Simulation summary

We ran PBEsol on SnGaTi₄ (P-6m2) and found that its theoretical density is 6.30 g/cm3, its formation energy with respect to competing phases is 34 meV/atom and its density of states at the Fermi level is 1.11 per eV per atom. We ran HSE06 on Nd₂Te₄O₁₁ (C2/c) and found that its mean atomic volume is 15.7 Å^3/atom. Experiment gives it a volume of 15.18 Å³/atom (diffraction). When the (10-17) Co₂Fe₅ surface (R-3m) is calculated with r2SCAN+rVV10, the work function is 5.02 eV. When VBaTeO₆ (P-31c) is calculated with r²SCAN, the mean atomic volume is 14.9 Å^3/atom. When SnHfO₄ (P2/c) is calculated with r²SCAN, the static dielectric constant κ is 16.1. We ran r²SCAN on chalcopyrite silver aluminium telluride and found that its κ_L along a at 300 K (BTE, r2SCAN) is 1.67 W m-1 K-1, its κ_L along b at 300 K (r2SCAN, phonon BTE) is 1.67 W m-1 K-1, its κ_L along c at 300 K (r2SCAN-BTE) is 1.59 W m-1 K-1, its Λ at κ_cum/κ_L = 0.5 (r2SCAN phonon BTE, 300 K) is 68.8 nm, its isotopically pure average lattice thermal conductivity at 300 K (r2SCAN, BTE) is 1.65 W m-1 K-1 and its four-phonon contribution to the total scattering rate of heat-carrying phonons at 300 K (BTE, r2SCAN) is 23.5 %. We ran HSE06 on AgNdOS (P4/nmm) and found that its mean atomic volume is 18.3 Å^3/atom. We ran HSE06 on ordered Hg₀.₈Cd₀.₂Se (I-4m2) and found that its computed E_g^dir is 0.09 eV, its theoretical density is 7.40 g/cm3 and its formation energy with respect to competing phases is 2 meV/atom.